Computed values

MnVN2Br2 (space group P-6m2) / rev-vdW-DF2 / density 4.724 g/cm³ / mean distance to the nearest neighbour 2.129 Å / lattice constant a 3.315 Å / lattice constant c 10.85 Å / mean distance from the Mn site to its 6 nearest neighbours 2.605 Å
SbAgO3 (space group Fd-3m) / LDA / density 6.954 g/cm³ / mean distance to the nearest neighbour 2.080 Å / lattice constant a 10.20 Å / mean distance from the Sb site to its 6 nearest neighbours 1.971 Å; vs expt.: a = 10.32 Å (pyrochlore type, X-ray powder diffraction)
cubic Sc₂FeSe₄ (space group #227) / GGA-PBE / density 4.581 g/cm³ / mean distance to the nearest neighbour 2.529 Å / lattice constant a 11.02 Å / mean distance from the Fe site to its 4 nearest neighbours 2.454 Å
hexagonal IrCu (space group #187) / GGA-PBEsol / density 16.28 g/cm³ / mean distance to the nearest neighbour 2.633 Å / lattice constant a 2.652 Å / lattice constant c 4.283 Å / mean distance from the Ir site to its 12 nearest neighbours 2.642 Å
cubic VFe₂Al (space group #225) / GGA-PBEsol / density 7.022 g/cm³ / mean distance to the nearest neighbour 2.442 Å / lattice constant a 5.640 Å / mean distance from the Fe site to its 8 nearest neighbours 2.442 Å; vs expt.: a = 5.76 Å
rhombohedral Zn₂PbGeO₆ (space group #146) / GGA-PBE / density 7.356 g/cm³ / mean distance to the nearest neighbour 1.984 Å / lattice constant a 5.306 Å / lattice constant c 14.07 Å / mean distance from the Pb site to its 6 nearest neighbours 2.232 Å
fluorite-type NbH₂ / GGA-PBEsol / density 6.852 g/cm³ / mean distance to the nearest neighbour 1.955 Å / lattice constant a 4.515 Å / mean distance from the Nb site to its 8 nearest neighbours 1.955 Å; vs expt.: a = 4.55 Å (CaF2 type)
In5AlN6 (space group P31m) / LDA / density 6.740 g/cm³ / mean distance to the nearest neighbour 2.023 Å / lattice constant a 5.932 Å / lattice constant c 5.538 Å / mean distance from the Al site to its 4 nearest neighbours 1.898 Å